First-principles data

Q: What does r²SCAN with the gap of G0W0 from r²SCAN, with independent particles give for hexagonal SrScSi4N7 (space group P6_3mc, #186) (gap: G0W0, wavelength: 193, period: 100, width: 30, height: 150)?
A: The film refractive index at 193 nm is 2.61 and the film k at 193 nm is 0.58.

Q: What does DFT-r2SCAN give for cubic ScFeCo2 (space group Fm-3m, #225)?
A: The V/N is 13 Å^3/atom.

Q: What does DFT-r2SCAN give for Ba4UN4 (space group C2/m)?
A: The theoretical density is 5.82 g/cm3, the formation energy ΔEcp relative to the most competing phases is -46 meV per atom, the atomization energy per atom is 4.68 eV/atom and the D(EF) is 0.31 per eV per atom.

As measured, LiAuS (Fddd) has a volume of 18.69 Å³/atom (153 K, diffraction).
Q: What does rev-vdW-DF2 give for orthorhombic LiAuS (space group Fddd, #70)?
A: The V/N is 19 Å^3/atom.